We ran PET-OMAD-S (machine-learned potential) on CdHg2S3 [Cm] and found that its cell volume per atom is 25.1 Å3/atom. We ran MACE-MPA-0 (machine-learned potential) on CuPbF6 [P-1] and found that its cell volume per atom is 15.2 Å3/atom. When Ga (gallium) [I-43d, no. 220] is calculated with r²SCAN, the cell volume per atom is 17.9 Å3/atom. Experimentally, Ga (Cmcm) has a volume of 18.63 Å³/atom (220 K, diffraction). When Nb3Ta4C7 [R-3m, no. 166] ((0001) biaxial strain, ε = -2%) is calculated with GGA-PBE, the cell volume per atom is 10.9 Å3/atom. We ran LDA on Ge3BrI5 [P3m1] and found that its cell volume per atom is 32.4 Å3/atom. When C (carbon) [Fmmm, no. 69] (+1% [100] uniaxial strain) is calculated with optB88-vdW, the cell volume per atom is 8.9 Å3/atom. Measurements on unstrained C (Fmmm) find a volume of 8.74 Å³/atom (diffraction). When Al2NP [P-4m2] (+0.8% biaxial strain in the (110) plane) is calculated with GGA-PBEsol, the cell volume per atom is 15.0 Å3/atom. We ran r²SCAN on Al2PSb [P3m1, no. 156] (-1% [11-20] uniaxial strain) and found that its cell volume per atom is 24.6 Å3/atom. We ran GGA-PBEsol on orthorhombic nickel germanide [Pnma, no. 62] (+0.8% [100] uniaxial strain) and found that its cell volume per atom is 13.2 Å3/atom. Experiment gives unstrained NiGe (Pnma) a volume of 13.40 Å³/atom (diffraction). When η2-AlCu [C2/m] (+2% biaxial strain in the (001) plane) is calculated with GGA-PBEsol, the cell volume per atom is 14.0 Å3/atom. Experiment gives unstrained AlCu (C2/m) a volume of 14.03 Å³/atom (diffraction). When theta-aluminum oxide ((001) biaxial strain, ε = +2%) is calculated with PET-OMAD-S+D3(BJ) (machine-learned potential), the cell volume per atom is 9.6 Å3/atom. In the lab, unstrained Al2O3 (C2/m) shows a volume of 9.37 Å³/atom (diffraction). We ran GGA-PBEsol on Zr3HfO8 [P-42m, no. 111] ((001) biaxial strain, ε = +1%) and found that its cell volume per atom is 11.2 Å3/atom. When Ga4TeSe2S [P3m1, no. 156] (P3m1 site ordering, fraction of unlike pairs = 0%) is calculated with PBE+D3(BJ), the cell volume per atom is 25.1 Å3/atom. When B2 ruthenium aluminide is calculated with GGA-PBEsol, the cell volume per atom is 13.2 Å3/atom. In the lab, RuAl (Pm-3m) shows a volume of 13.39 Å³/atom (diffraction). When Sn2CuAg5 [Pmm2, no. 25] is calculated with GGA-PBE, the cell volume per atom is 18.7 Å3/atom. We ran PET-OMAD-S+D3(BJ) (machine-learned potential) on GeTi3O8 [P312, no. 149] and found that its cell volume per atom is 21.4 Å3/atom. We ran MACE-MPA-0 (machine-learned potential) on Ni8CoFe3 [P2/m, no. 10] ((010) biaxial strain, ε = +1.5%) and found that its cell volume per atom is 11.3 Å3/atom. When InGaSSe [P3m1] (-2.4% biaxial strain in the (0001) plane) is calculated with PBE+D3(BJ), the cell volume per atom is 24.5 Å3/atom. We ran GGA-PBE on BiAsO4 (bismuth arsenate) [Cmmm, no. 65] and found that its cell volume per atom is 13.3 Å3/atom. When BiAsO4 (P21/c) is measured, the volume is 13.35 Å³/atom (diffraction). We ran LDA on zinc-blende mercury telluride and found that its cell volume per atom is 32.4 Å3/atom. In the lab, it shows a volume of 33.70 Å³/atom (diffraction). When WO3 (tungsten(VI) oxide) [Pm-3m, no. 221] ((110) biaxial strain, ε = +1.6%) is calculated with r²SCAN, the cell volume per atom is 14.1 Å3/atom. In experiments on unstrained WO3 (P21/c), the volume is 13.24 Å³/atom (diffraction). When RbHg4As3 [P4/mmm] is calculated with GGA-PBE, the cell volume per atom is 27.6 Å3/atom. We ran GGA-PBEsol on Cs2SnCl6 (cesium tin(IV) chloride) [Fm-3m, no. 225] (P = 1 GPa) and found that its cell volume per atom is 28.7 Å3/atom. Experimentally, Cs2SnCl6 (Fm-3m) at ambient pressure has a volume of 30.77 Å³/atom (diffraction). We ran r²SCAN on TiZr2HfO8 [C222, no. 21] ((001) biaxial strain, ε = +2%) and found that its cell volume per atom is 13.7 Å3/atom. We ran PET-OMat-S (machine-learned potential) on ScHfMn4 [F-43m] and found that its cell volume per atom is 14.0 Å3/atom. We ran GGA-PBE on Co6WTi [P-6m2, no. 187] and found that its cell volume per atom is 11.5 Å3/atom. We ran SevenNet-l3i5 (machine-learned potential) on Y3CCl5 [P-62m, no. 189] and found that its cell volume per atom is 25.2 Å3/atom. When HfGeO4 (hafnium germanate) [R-3m, no. 166] is calculated with LAK, the cell volume per atom is 10.0 Å3/atom. Experimentally, HfGeO4 (I41/a) has a volume of 10.34 Å³/atom (diffraction). When PbRu4Si3 [R3, no. 146] is calculated with PET-OMAD-S (machine-learned potential), the cell volume per atom is 14.4 Å3/atom. When AgAlS2 (silver aluminium sulfide) [P3m1, no. 156] (+1% [1-100] uniaxial strain) is calculated with GGA-PBEsol, the cell volume per atom is 18.0 Å3/atom. Measurements on unstrained AgAlS2 (P3m1) find a volume of 18.14 Å³/atom (diffraction). When In7As3PSb3 [P1, no. 1] is calculated with PET-OMat-S+D3(BJ) (machine-learned potential), the cell volume per atom is 30.7 Å3/atom. When Ti2GeO6 [C2, no. 5] is calculated with GGA-PBE, the cell volume per atom is 18.3 Å3/atom.